Simulation summary

With DD-r²SCANH with spin-orbit coupling, we obtain for BiIrSe (space group P213) an offset of the lowest direct gap above the band gap computed with DD-r²SCANH of 0.44 eV.
With r2SCAN, we obtain for Ni2ZnAl (space group Fm-3m) a ρ_calc of 7.47 g cm⁻³, a signed distance to the hull of all other phases (positive above) of 5 meV per atom, an energy of cohesion of 4.05 eV/atom and a DOS(EF) of 0.50 per eV per atom.
Calculations on beta′-TaRu with r2SCAN yield a volume of 15.7 Å³ per atom. Experiment gives it a volume of 15.37 Å³/atom (diffraction).
Calculations on Li2TiO3 (space group P4/nmm) with HSE06 yield a calculated smallest direct gap of 4.78 eV.